r²SCAN predicts that ordered CaS0.8Se0.2 (C2/m) has a volume of 24 Å³/atom.

In experiments on Mg0.5Cd0.5 (Pmma), the volume is 21.31 Å³/atom (diffraction). GGA-PBEsol gives ordered Mg0.5Cd0.5 (P4/mmm) a volume of 21 Å³/atom.

PET-OMat-S+D3(BJ) (machine-learned potential) predicts that NaAgC2 (P-6m2) has a volume of 21 Å³/atom.

HSE06 gives BaAu2GaGe (I-4m2) ((110) in-plane biaxial strain of -1.5%) a volume of 23 Å³/atom.

LAK gives SnHfO3 (R3m) a volume of 15 Å³/atom.

PET-OMAD-S+D3(BJ) (machine-learned potential) predicts that Cu2SbPS8 (C2) has a volume of 22 Å³/atom.

r²SCAN predicts that Sr2Cr3As2O2 (I-4m2) ((001) in-plane biaxial strain of -1%) has a volume of 17 Å³/atom.

PET-OMat-S (machine-learned potential) gives RhPd5 (P4/mmm) ((100) in-plane biaxial strain of -1%) a volume of 15 Å³/atom.

SevenNet-0 (machine-learned potential) gives Cs3Cl2I (P-3m1) a volume of 48 Å³/atom.

revTPSS predicts that SrSnS3 (R-3c) has a volume of 24 Å³/atom.

r2SCAN+rVV10+SOC gives ordered Ta0.5Nb0.5P (Pmm2) ((010) in-plane biaxial strain of -1.5%) a volume of 15 Å³/atom.

LDA predicts that pyrite-type MgO2 ((001) in-plane biaxial strain of -1%) has a volume of 9 Å³/atom.